Calculations on Mg₃ZnCd₂S₃Se₃ (Cm, #8) with GLLB-SC yield a calculated energy band gap of 3.2 eV.

With GLLB-SC, we obtain for RbKS₃ (Cmc2₁, #36) a calculated energy band gap of 2.8 eV.

With GGA-PBE, we obtain for Ni₂Si (Pnma, #62) (+3% strain applied along the [100] axis) a calculated energy band gap of 0.0 eV. Measurements on unstrained Ni2Si (Pnma) find a band gap of 0 eV (metallic, no gap).

Calculations on MoCSi (I4mm, #107) ((001) plane strained biaxially by +3%) with GGA-PBEsol yield a calculated energy band gap of 0.0 eV.

Calculations on Cs2KHoCl6 (Fm-3m) with GGA-PBEsol yield a calculated energy band gap of 0.8 eV.

With HSE06@PBE, we obtain for ZrS₂ (Pca2₁, #29) a calculated energy band gap of 1.9 eV. Experimentally, ZrS2 (P-3m1) has a band gap of 1.68 eV (n-type).

Calculations on InAl₂As₂Sb (Imm2, #44) (in the unit cell of GaAl₂As₂Sb) with HSE06@PBE yield a calculated energy band gap of 1.2 eV.

Calculations on NbH (I4/mmm, #139) with rSCAN yield a calculated energy band gap of 0.0 eV.

Calculations on Ag₂CuPb (P6̄m2, #187) (under 4 GPa) with r2SCAN+rVV10 yield a calculated energy band gap of 0.0 eV.

Calculations on Nb₂WMoS₈ (Pmm2, #25) (ε_biax = +2% in the (010) plane, all other strains zero) with r2SCAN+D3(BJ) yield a calculated energy band gap of 0.0 eV.

With vdW-DF-cx, we obtain for 3R-MoS₂ (R3m, #160) (applied [0001]–[112̄0] shear of +1.5%) a calculated energy band gap of 0.8 eV.

With LDA (VWN), we obtain for PdAg₃Au₂Sn₂ (Pm, #6) a calculated energy band gap of 0.0 eV.

With optB86b-vdW, we obtain for CoIr2Si6 (Immm) a calculated energy band gap of 0.0 eV.

Calculations on In2GaTe2Se (Immm) (+3% uniaxial strain along [010]) with r2SCAN+rVV10 yield a calculated energy band gap of 0.0 eV.

Calculations on calcite-type CoCO₃ with GGA-PBE yield a calculated energy band gap of 0.5 eV.

With PW91, we obtain for α-cristobalite SiO₂ a calculated energy band gap of 6.0 eV. In experiments on SiO2 (phase not stated), the band gap is 9.0 eV (indirect).

With GGA-PBE, we obtain for vacancy-ordered double perovskite K2TiCl6 (Fm-3m) (+1.6% uniaxial strain along [110]) a calculated energy band gap of 2.1 eV.

Calculations on Ca₄GeN₄ (P2₁/c, #14) with DFT-LDA yield a calculated energy band gap of 1.5 eV.

Calculations on Al₄Se₃S (P3m1, #156) with HSE06 hybrid DFT yield a calculated energy band gap of 1.9 eV.

Calculations on BaSnO₂ (P4mm, #99) (in the unit cell of PbSnO₂) with HSE06@PBE yield a calculated energy band gap of 1.9 eV.

Calculations on Ca2SnSb (Amm2) (+2.4% biaxial strain in the (010) plane, other dimensions held) with GGA-PBEsol yield a calculated energy band gap of 0.0 eV.

Calculations on a sheet of H2FeO2 (-1% biaxial strain in its plane) with HSE06 hybrid DFT yield a calculated energy band gap of 1.4 eV.

With HSE06 hybrid DFT, we obtain for MoSeS (P-3m1) (+3.6% biaxial strain in the (0001) plane, other dimensions held) (remark: doubtful: the step to a band edge, which was taken from another method's bands, may not hold here) a calculated energy band gap of 0.8 eV. In the lab, MoSeS (P3m1) shows a band gap of 1.96 eV (film, 1 layer, 13 K, scanning tunnelling spectroscopy).

Calculations on cubic SnHfO₃ with GGA-PBEsol yield a calculated energy band gap of 1.7 eV.